Task: estimate the HSE06@PBE result for MoSeTe (space group R3m).
Answer: calculated band gap 0.92 eV

Q: What does r2SCAN+D3(BJ)-ATM give for a freestanding sheet of 2H-tantalum disulphide (5 layers)?
A: The vacuum work function is 6.09 eV.
In the lab, TaS2 (P63/mmc) shows a work function of 5.6 eV.

Task: estimate the WC result for a (1 0 0) slab of hafnium silicon telluride (HfSiTe) (space group P4/nmm) (5.5 Å film).
Answer: vacuum work function 4.34 eV

Task: estimate the DFT-PBEsol result for S-site P in a sheet of tungsten(IV) sulfide (WS2) (1 in 24) (remark: doubtful).
Answer: vacuum work function 5.76 eV

Task: estimate the DFT-HSE06 result for a neutral Sc monovacancy (site 3 of 3) in Sc3GaAlN5 (space group Cm) (30-atom cell) (remark: doubtful).
Answer: total spin magnetic moment of the cell 1 Bohr magnetons

Q: What does PET-OMAD-S (machine-learned potential) give for HfTiN (space group Pmn21)?
A: The average volume per atom is 13.5 Å³/atom.

Task: estimate the PET-MAD-S 1.6 (machine-learned potential) result for Sn2PbSiGe4 (space group Pm).
Answer: ΔH_f 0.14 eV atom⁻¹

Q: What does DFT-r2SCAN give for the (111) surface of cubic Ag2O (space group Pn-3m) (5.4 Å film)?
A: The electron affinity is 4.50 eV.

Task: estimate the DFT-r2SCAN result for a (100) surface slab of Fe2Co4Ni (about 10 Å thick (on the ordered crystal's own axes), with Mn for the outermost Co).
Answer: vacuum work function 4.19 eV

Q: What does DFT-PBEsol give for a (11-20) slab of Cd4SSeTe2 (space group R3m) (4.4 Å film)?
A: The surface energy is 0.23 J/m².

Task: estimate the DFT-PBE result for a (0001) surface slab of tantalum disilicide (TaSi2) (about 9 Å thick, with W for the outermost Ta).
Answer: vacuum work function 4.57 eV

Task: estimate the SevenNet-0 (machine-learned potential) result for a neutral C vacancy (next to 6 Ta) in Ta3WC2 (space group P3m1) (24-atom cell, from the pure elements).
Answer: E_f 1.95 eV

Task: estimate the DFT (LDA) result for ordered PtGe0.5Si0.5 (space group Pmc21).
Answer: average volume per atom 15.3 Å³/atom

Q: What does DFT-PBE give for a (1 0 0) slab of ordered NiGe0.5Si0.5 (space group Pmn21) (5.1 Å film)?
A: The surface energy is 1.53 J/m².

Task: estimate the DFT-PBEsol result for a neutral H interstitial defect in titanium (Ti) (space group Fm-3m) (27-atom cell).
Answer: greatest distance moved by any host atom 0.033 Å

Q: What does DFT-r2SCAN give for ordered Sn0.5Ge0.5 (space group P-3m1)?
A: The DOS near E_F (about ±0.4 eV) is 0.053 states/eV per atom.